{"compound": "paratellurite (tellurium dioxide)", "system": "-2.4% uniaxial strain along [110]", "method": "DFT-r2SCAN", "cell volume per atom [A^3/atom]": 15, "measured": "unstrained TeO2 (P41212): volume 14.70 Å³/atom (diffraction)"}
{"compound": "Ca4PSbO", "space_group": "I4mm", "method": "DFT-PBEsol", "cell volume per atom [A^3/atom]": 23}
{"compound": "Ca2SrIrO6 (calcium strontium iridium oxide)", "space_group": "Fm-3m", "method": "MACE-MPA-0 (machine-learned potential)", "cell volume per atom [A^3/atom]": 15}
{"compound": "ordered In1.5Al0.5NP", "space_group": "P3m1", "method": "PET-OMat-S (machine-learned potential)", "cell volume per atom [A^3/atom]": 19}
{"compound": "trigonal Se", "space_group": "P3221", "system": "at 6 GPa", "method": "PBE+D3", "cell volume per atom [A^3/atom]": 22, "measured": "Se (P3121) at ambient pressure: volume 27.26 Å³/atom (diffraction)"}
{"compound": "Ag-Cu-In-Sn compound Ag2Cu3InSn2", "space_group": "Pm", "system": "+1% biaxial strain in the (100) plane", "method": "DFT-r2SCAN", "cell volume per atom [A^3/atom]": 18}
{"compound": "ordered Sn0.5Si0.5O2", "space_group": "P63", "method": "MACE-MPA-0 (machine-learned potential)", "cell volume per atom [A^3/atom]": 20}
{"compound": "Ga2InN3", "space_group": "R3", "method": "PET-OMat-S (machine-learned potential)", "cell volume per atom [A^3/atom]": 13}